Calculated properties

DFT-HSE06 predicts that orthorhombic ZnCaSrSbAs (Cmc2<sub>1</sub>) has a computed minimum direct band gap of 1.02 eV, a computed band gap including spin-orbit coupling of 0.87 eV and a computed smallest direct gap including spin–orbit coupling (SOC) of 0.92 eV.
DFT-r2SCAN predicts that VCoPt6 (P4/mmm) has a heat of formation of -0.35 eV/atom.
r2SCAN+U shifted to the HSE06 gap predicts that orthorhombic AgFeSe<sub>2</sub>O<sub>6</sub> (Pna2<sub>1</sub>) has a direct absorption onset at α = 1 μm⁻¹ of 3.10 eV, a computed optical absorption onset relative to E<sub>g</sub> of 0.02 eV, a direct absorption onset at α = 10 μm⁻¹ of 3.75 eV, a direct contribution to the absorption coefficient at 589 nm of 0.00 per μm and a theoretical maximum power conversion efficiency of a 0.5 μm thick solar cell from direct absorption of 3.4 %.
r2SCAN shifted to the HSE06 gap+SOC predicts that Rb2PtH4 (P42/mnm) has a direct absorption onset at α = 1 μm⁻¹ of 4.13 eV, a computed optical absorption onset relative to E<sub>g</sub> of 0.01 eV, a direct absorption onset at α = 10 μm⁻¹ of 4.21 eV, a direct contribution to the absorption coefficient at 589 nm of 0.00 per μm and a theoretical maximum power conversion efficiency of a 0.5 μm thick solar cell from direct absorption of 0.0 %.
DFT-r2SCAN gives Cr3CoRh4 (I4/mmm) a main component V<sub>zz</sub> of the EFG tensor at Co of 1.30 ×10²¹ V/m², an EFG asymmetry parameter η at the Co site of 0.00, an absolute value of the nuclear quadrupole coupling constant of cobalt of 13.2 MHz, a highest NQR transition frequency for Co of 2.83 MHz, a main component V<sub>zz</sub> of the EFG tensor at Rh of 2.21 ×10²¹ V/m² and an EFG asymmetry parameter η at the Rh site of 0.79.
r2SCAN+rVV10 predicts that trigonal Na<sub>2</sub>ZrO<sub>6</sub>H<sub>6</sub> (P-3) has a computed minimum direct band gap of 5.68 eV.
DFT-r2SCAN gives tetragonal AuRh<sub>2</sub>La<sub>4</sub> (I-42d) a total DOS at the Fermi energy calculated with SOC of 0.89 per eV per atom.
r2SCAN+U predicts that orthorhombic V<sub>2</sub>Mn<sub>2</sub>MgO<sub>8</sub> (Amm2) has a mean atomic volume of 12.4 Å^3/atom.
DFT-r2SCAN predicts that Ca2Rh5Ga2Sn (P4/mbm) has a total DOS at the Fermi energy calculated with SOC of 0.30 per eV per atom.
DFT-r2SCAN gives SrNiPtAl5 (Imm2) an unscreened plasma energy of the conduction electrons of 4.69 eV, a minimum principal-axis bare plasma energy ħω_p,min of 4.18 eV, a lowest plasmon energy of 14.68 eV, a plasmonic quality factor −ε<sub>1</sub>/ε<sub>2</sub> at 633 nm of 0.13, a solar absorptance at zero transmittance of 40 % and a daylight transmittance of a 10 nm film of 27 %.
r2SCAN+U predicts that K2FeF5·H2O (C2/c) has a magnetic moment per atom of 0.00 μB/atom.
r2SCAN+rVV10 gives orthorhombic PrFe(CN)<sub>6</sub>·4H<sub>2</sub>O (Cmcm) an average Pr Bader charge of 2.38 e, an average Fe Bader charge of 1.22 e, an average C Bader charge of 0.88 e, an average O Bader charge of -1.25 e, an average N Bader charge of -1.49 e and an average H Bader charge of 0.63 e.
DFT-r2SCAN predicts that MgIr2Si2 (P4/nmm) has a main component V<sub>zz</sub> of the EFG tensor at Mg of 0.60 ×10²¹ V/m², an EFG asymmetry parameter η at the Mg site of 0.00, an absolute value of the nuclear quadrupole coupling constant of magnesium of 2.91 MHz and a highest NQR transition frequency for Mg of 0.872 MHz.
DFT-r2SCAN predicts that tetragonal Al<sub>3</sub>Ni<sub>2</sub>Fe (P4/mmm) has a second-order elastic constant C<sub>11</sub> of 244 GPa, a second-order elastic constant C<sub>12</sub> of 133 GPa, a second-order elastic constant C<sub>13</sub> of 106 GPa, a second-order elastic constant C<sub>33</sub> of 243 GPa, a second-order elastic constant C<sub>44</sub> of 133 GPa and a second-order elastic constant C<sub>66</sub> of 143 GPa.
DFT-r2SCAN predicts that BaNiIrGa (R3m) has a main component V<sub>zz</sub> of the EFG tensor at Ba of -19.3 ×10²¹ V/m², an EFG asymmetry parameter η at the Ba site of 0.00, an absolute value of the nuclear quadrupole coupling constant of barium of 110 MHz, a highest NQR transition frequency for Ba of 55.1 MHz, a main component V<sub>zz</sub> of the EFG tensor at Ni of -2.91 ×10²¹ V/m² and an EFG asymmetry parameter η at the Ni site of 0.00.
r2SCAN+rVV10 predicts that monoclinic C<sub>10</sub>H<sub>10</sub>O<sub>4</sub> (P2<sub>1</sub>/c) has a mean atomic volume of 9.3 Å^3/atom. Measurements on it find a volume of 10.31 Å³/atom (293 K, diffraction).